- W3Mo [Pm-3n]: HSE theoretical bandgap energy 0.00 eV
- MgTaNi2 [Fm-3m, No. 225]: DFT-LDA (remark: without LO-TO splitting) top zone-centre optical mode 333 1/cm
- Nb2MnVPt4 [Cmmm]: AM05 (remark: doubtful: it includes the strain energy of another functional's geometry) enthalpy of formation -0.54 eV/atom
- CaTe3 [Aea2, No. 41]: ωB97X (remark: doubtful) theoretical bandgap energy 4.62 eV
- AgHg2InSe4 [I-42m, No. 121]: PET-MAD-S 1.6 (machine-learned potential) frequency of the lowest Γ-point optical mode (negative values denote imaginary frequencies) 10.84 1/cm
- ordered Hf0.5Ti1.5Zr2N [Fmmm, No. 69]: PET-MAD-S 1.6 (machine-learned potential) aggregate shear-wave velocity VS 2.989 km/s, Debye temperature from elastic constants 387.6 K
- SrSbO2Cl [Cmcm]: r²SCAN+D3(BJ)-ATM electron effective mass 0.72 mₑ
- SrGa2P2 [R-3m, No. 166]: OFR2 theoretical bandgap energy 0.16 eV
- WRuIrRh [Pmmm, No. 47]: DFT-LDA theoretical bandgap energy 0.00 eV
- Zr3As [Pm-3n]: optPBE-vdW K0 104 GPa
- MgHgS2 [I-42d]: GGA-PBEsol K0 59 GPa
- Ga2TaSbO8 [Cmmm, No. 65]: GGA-PBEsol (remark: without LO-TO splitting) top zone-centre optical mode 816 1/cm
- HfNi2Ga [Fm-3m, No. 225]: GGA-PBEsol length of lattice vector a 5.994 Å, mass density 11.28 g/cm^3, mean nearest-neighbour distance 2.595 Å [measured: a = 6.045 Å (diffraction)]
- Li3NbTe4 [P-43m, No. 215]: r²SCAN hole effective mass (harmonic mean over directions) 1.198 mₑ
- VFePt2 [P4/mmm, No. 123]: r²SCAN (remark: doubtful; without LO-TO splitting) top zone-centre optical mode 235 1/cm
- ordered Li2Te0.5Se0.5S2 [C2/m, No. 12]: HSE theoretical bandgap energy 1.65 eV
- TaW3 [Immm], +2% biaxial strain in the (001) plane, other dimensions held: HSE electronic density of states near the Fermi level (within about 0.2 eV) 0.300 states/eV per atom, average band velocity magnitude at EF 8.259 10⁵ m/s, E_strain 25.89 meV per atom, mean in-plane stress (negative in compression) 12.24 GPa
- Na2RbRhCl6 [R3, No. 146]: r²SCAN (remark: doubtful) electron effective mass 3.54 mₑ
- NbWPd2 [Pmmm]: r²SCAN average volume per atom 15.6 Å³/atom
- BSe (boron monoselenide) [R-3m, No. 166]: PBEsol0 theoretical bandgap energy 3.45 eV
- CrIr3 [P2/m]: r²SCAN (remark: not the ground state) enthalpy of formation -0.14 eV/atom
- kesterite Ag2ZnSiS4, +1.6% uniaxial strain parallel to [110]: PET-OMat-S (machine-learned potential) frequency of the lowest Γ-point optical mode (negative values denote imaginary frequencies) 31.83 1/cm
- TiAlO3 [R-3]: DFT-LDA electronic density of states near the Fermi level (within about 0.2 eV) 0.454 states/eV per atom, spin polarization near EF 71.13 %, largest single-site spin moment (m_max) 0.810 Bohr magnetons
- Ra2YPO6 [Fm-3m]: r²SCAN theoretical direct band gap 4.930 eV